First-principles data

rVV10 predicts that CuFeSe2 (space group P-42m) has a cell volume per atom of 21.2 Å³ per atom. In experiments on CuFeSe2 (P-42c), the volume is 21.12 Å³/atom (diffraction).
r2SCAN predicts that A15 Zr$_3$Au has a cell volume per atom of 20.9 Å³ per atom. As measured, it has a volume of 20.64 Å³/atom (diffraction).
BEEF-vdW gives LaFe$_4$Sb$_{12}$ (space group Im$\bar{3}$, #204) a cell volume per atom of 23.3 Å³ per atom.
r2SCAN+D4 gives CdCl2-type NiI$_2$ a cell volume per atom of 29.8 Å³ per atom.
r2SCANh predicts that Ruddlesden–Popper Sr3Ti2O7 (space group I4/mmm) has a cell volume per atom of 12.8 Å³ per atom. As measured, it has a volume of 12.92 Å³/atom (diffraction).
SCAN gives zabuyelite (Li$_2$CO$_3$) a cell volume per atom of 9.6 Å³ per atom. Experiment gives it a volume of 9.73 Å³/atom (diffraction).
PBE gives Be (space group P6$_3$/mmc, #194) a cell volume per atom of 7.9 Å³ per atom. As measured, Be (P63/mmc) has a volume of 8.11 Å³/atom (diffraction).
r2SCAN predicts that L12 LiAl$_3$ has a cell volume per atom of 16.0 Å³ per atom.
optB88-vdW predicts that jacobsite (MnFe$_2$O$_4$) has a cell volume per atom of 10.7 Å³ per atom. In experiments on it, the volume is 10.96 Å³/atom (diffraction).
rVV10 predicts that AuBe5-type ZrNi$_5$ (space group F$\bar{4}$3m, #216) has a cell volume per atom of 12.8 Å³ per atom.
r2SCAN+rVV10 gives CsGdCdSe$_3$ (space group Cmcm, #63) a cell volume per atom of 31.4 Å³ per atom. As measured, it has a volume of 31.48 Å³/atom (153 K, diffraction).
r2SCAN+D3 predicts that LaAuSb$_2$ (space group P4/nmm, #129) has a cell volume per atom of 25.9 Å³ per atom. Experimentally, it has a volume of 25.66 Å³/atom (diffraction).